DFT results

Formula	Space group	System	experimental value	Functional	Remark	Theoretical minimum direct band gap [eV]
Ba2ZrPbO6	#123	-	-	HSE06@PBE	-	2.252
Zn4SnSiO8	#82	-	-	PBEsol	-	1.754
ordered In0.5Ga0.5Se	-	free-standing 2D crystal	-	PBEsol	-	1.452
CuAu-I ordered InGaAs2	P-4m2	-	Ga0.5In0.5As (alloy, F-43m): band gap 0.72 eV (polycrystal, 300 K, direct, n = 5e16 to 2.5e18 cm-3, photoconductivity)	r2SCAN+rVV10	-	0.351
beta-quartz SiO2	-	+1.6% biaxial strain in the (0001) plane	unstrained SiO2 (P42/mnm): optical gap 8.75 eV (single crystal, 290 K, optical absorption threshold)	HSE06@PBE	-	7.677
sinoite (Si2N2O)	-	+3% biaxial strain in the (100) plane	-	PBEsol	-	4.573
Mg2GeSiO6	#146	+2% biaxial strain in the (0001) plane, other dimensions held	-	PBE+D3(BJ)	-	4.171
W2MoS5Se	-	free-standing 2D crystal, +1% uniaxial strain along a shortest lattice vector	-	HSE06@PBE	-	2.233
ordered Hg0.5Zn0.5S	#160	at 2 GPa	-	PBEsol	-	0.296
fergusonite YNbO4	C2/c	-2.4% uniaxial strain along [100]	unstrained YNbO4 (C2/c): optical gap 4.3 eV (luminescence excitation spectrum)	HSE06@PBE	-	5.674
YLuAl2O6	P-3m1	-	-	HSE06@PBE	-	5.802
cubic BaTiO3	Pm-3m	+1.5% biaxial strain in the (110) plane, other dimensions held	unstrained BaTiO3 (Pm-3m): band gap 3.41 eV (thermal gap from high-temperature equilibrium conductivity (above 600 C), conductivity minimum vs PO2)	GW (G0W0@LDA)	-	3.123
Pb2ZrSnO6	#123	-	-	PBE	-	2.361
BiSbAs2O10	#2	-	-	LAK	-	1.478
MgSiN2	P3m1	-	MgSiN2 (Pna21): smallest direct gap 6.35 eV (film, optical transmittance)	GW (G0W0@PBE)	-	2.942
CdTiO3	#74	-	CdTiO3 (Pnma): band gap 2.8 eV (powder, diffuse reflectance)	PBEsol	-	2.029
ordered In0.75Ga0.25S	#156	-	-	HSE06@PBE	-	1.513
8H-SiC	#186	started as P63mc (form 1)	SiC (3C, F-43m): smallest direct gap 6.0 eV (298 K)	PBE	-	2.912
W3S4Se2	-	free-standing 2D crystal, +2.4% biaxial strain in its plane	-	HSE06@PBE	-	1.964
SbAlSe2Te	R3m	on the lattice of SbScSe2Te	-	HSE06	-	0.718
Pb5S2Se2Te	#119	-	-	PBE0	doubtful: the cell's symmetry or starting geometry may have kept it from a lower structure	1.619
GeS2	#137	-	-	B3LYP	-	2.694
AgBiI4	Imma	-	AgBiI4 (alloy, Fd-3m): smallest direct gap 1.8 eV (film, UV-vis absorption)	PBE0@PBE	-	2.949
Mg2TiSiO6	#146	-	-	HSE06	-	5.259